Calculated properties

compound, space group, functional, remark, result, experiment
CTi3O8, "R3m, #160", r2SCAN+D3(BJ)-ATM, doubtful: it includes the strain energy of another functional's geometry, formation enthalpy -2.55 eV atom⁻¹, -
SnSSe, "Cc, #9", DFT-r2SCAN, -, computed E_g 1.94 eV, "SnSSe (alloy, P-3m1): band gap = 1.59 eV (nanostructure, diffuse reflectance)"